Calculated properties

SiGe (P-6m2) | DFT-LDA | K0 85 GPa
Ta2Nb2AsBi3 (C2), +2% biaxial strain in the (001) plane | DFT-LDA | DOS within ~0.2 eV of EF 0.299 states/eV per atom | ⟨σ∥⟩ (tension positive) 5.690 GPa
SnCl4 (P2/c), +0.8% biaxial strain in the (001) plane | PBE+D3(BJ) | calculated energy band gap 2.3 eV
YGaN2 (yttrium gallium nitride) (P4/mmm) | PET-OMat-S (machine-learned potential) | GH 106.4 GPa | Hill Young's modulus EH 256.8 GPa | C11 309.3 GPa | C12 43.19 GPa | C13 82.26 GPa | C33 281.1 GPa
GeSn3O8 (P312) | r2SCAN meta-GGA | density 3.473 g/cc | average distance from each atom to its closest neighbor 1.845 angstrom | lattice constant a 5.531 angstrom | length of lattice vector c 20.10 angstrom | average distance from the Sn site to its 4 nearest neighbors 1.933 angstrom
Ca2Si3C (R32) | DFT (PBE) | V/N 18 Å3/atom
WC2SiO8 (P3) | DFT (PBEsol) | DOS within ~0.4 eV of EF 0.338 states/eV per atom
GaAl6PAs6 (Imm2) | DFT (PBEsol) | electron effective mass 0.40 m_0
GaN (gallium nitride) (R-3m) | DFT (PBEsol) | K0 151 GPa [experimental value: GaN (hexagonal, P63mc): bulk modulus 188 GPa]
alpha-quartz GeO2 (P3221), -1.5% uniaxial strain along [1-100] | SevenNet-0 (machine-learned potential) | V/N 14 Å3/atom [experimental value: unstrained GeO2 (P3221): volume 13.53 Å³/atom (diffraction)]
WMo3N4 (tungsten molybdenum nitride) (P2/m), +0.5% uniaxial strain along [010] | PET-OMat-S (machine-learned potential) | V/N 10 Å3/atom
CdHgSeTe (R3m), +3% biaxial strain in the (0001) plane | DFT (PBE) | V/N 35 Å3/atom